When Na4Rh2HgSi [R3m, No. 160] is calculated with optB88-vdW, the atomic volume is 18.0 A^3/atom.
When a sheet of Ga4TeSeS2 (+2% biaxial strain in its plane) is calculated with PBE0@PBE, the calculated VBM–CBM gap is 2.84 eV.
When thortveitite-type In2Si2O7 (+2% biaxial strain in the (001) plane) is calculated with GW (G0W0 from PBE), the calculated lowest direct band-gap energy E_dir is 4.748 eV.
When CuGaS2 [Amm2] is calculated with WC, the relative energy vs. I-42d ordering is 92.67 meV per atom.
When rutile NbO2 [P42/mnm] (on the lattice of HfO2) is calculated with PBE, the mean NN distance is 2.071 angstrom and the average Nb-site bond length (6 nearest neighbors) is 2.099 angstrom.
When CoPtCu2 [Pmmm, No. 47] is calculated with MACE-MPA-0 (machine-learned potential), the compression modulus is 168 GPa.
When InGaAlAs3 [Cm] is calculated with GFN1-xTB (tight binding) (remark: without LO-TO splitting), the highest-frequency Γ mode without LO–TO splitting is 358 1/cm.
When Cr2MoO9 [Cmmm] is calculated with PBE, the density of electronic states g(E) within roughly 0.4 eV on either side of the Fermi level is 0.332 states/eV per atom, the degree of spin polarisation around EF is -14.99 % and the largest local spin magnetic moment μ_spin is 0.123 Bohr magnetons.
When ordered MnS0.5Se0.5 [P4mm, No. 99] (+1.5% biaxial strain in the (001) plane) is calculated with rVV10, the relative change in the (001) interplanar spacing is -1.591 %.
When CaFCl [F-43m] (on the lattice of PbFCl) is calculated with RPBE, the calculated VBM–CBM gap is 5.83 eV.
When InGa2BSb4 [Pmm2, No. 25] is calculated with PET-OMat-S (machine-learned potential), the min. optical phonon freq. at Γ (imag. as negative) is 38.75 1/cm.
When TaHfSi [P3_212, No. 153] is calculated with PET-OMat-S (machine-learned potential) (remark: without LO-TO splitting), the highest-frequency Γ mode without LO–TO splitting is 292 1/cm.
We ran GFN1-xTB (tight binding) on SiGe [Cm] (+4.5% shear strain between [010] and [001]) (remark: doubtful: the gap is so narrow that the bands may be crossed or inverted) and found that its calculated VBM–CBM gap is 0.07 eV. Experimentally, Si0.5Ge0.5 (alloy, amorphous) has an optical gap of 1.45 eV (film, hydrogenated a-Si,Ge:H, about 50 at.% Ge, glow discharge, Tauc plot).
When Al6P5As [P3m1, No. 156] is calculated with r2SCAN, the calculated lowest direct band-gap energy E_dir is 2.614 eV.
We ran PET-OMat-S (machine-learned potential) on Ba3ZrTi2O9 [Pmm2, No. 25] (+3.38% shear strain between [010] and [100]) and found that its E(ε) − E(0) is 1.343 meV per atom and its stress in shear is 3.311 GPa.
We ran GFN1-xTB (tight binding) on Ga5PAs4 [R3m] (+1.5% biaxial strain in the (0001) plane, other dimensions held) and found that its E(ε) − E(0) is 4.466 meV per atom and its direction-averaged in-plane stress σip (positive for tension) is 1.960 GPa.
We ran PET-OMat-S (machine-learned potential) on PtAg [Pm-3m, No. 221] and found that its ΔE (vs. P63/mmc phase) is 214.0 meV per atom.
We ran PBE on AlB5P6 [Cm, No. 8] (-0.8% uniaxial strain along [100]) and found that its calculated VBM–CBM gap is 0.90 eV.
When HfZrTi2Ge4Si4 [C2] (-2.4% uniaxial strain along [100]) is calculated with PBEsol, the largest Hf–ligand distance in the first coordination shell is 2.891 angstrom and the average Poisson strain is 0.470 %.
When antifluorite Na2Se [Fm-3m, No. 225] (+1% biaxial strain in the (110) plane) is calculated with PET-OMat-S (machine-learned potential), the atomic volume is 27.2 A^3/atom. Experimentally, unstrained Na2Se (Fm-3m) has a volume of 26.31 Å³/atom (diffraction).
When V3C2F [P-4m2, No. 115] is calculated with PET-OMat-S (machine-learned potential) (remark: without LO-TO splitting), the highest-frequency Γ mode without LO–TO splitting is 553 1/cm.
We ran MS2 on CoPdGeSi [Pmm2, No. 25] (on the lattice of CoNiGeSi) and found that its density of electronic states g(E) within roughly 0.2 eV on either side of the Fermi level is 0.221 states/eV per atom, its Fermi-surface average of vF is 5.520 10⁵ m/s and its largest local spin magnetic moment μ_spin is 0.600 Bohr magnetons.
When bct Si [I4/mmm, No. 139] is calculated with r2SCAN, the calculated lowest direct band-gap energy E_dir is 0.582 eV. Experiment gives Si (phase not stated) a smallest direct gap of 3.4 eV (4 K).
We ran HSE06@PBE on double perovskite Na2LiAlH6 (+1% uniaxial strain along [110]) and found that its calculated VBM–CBM gap is 3.71 eV.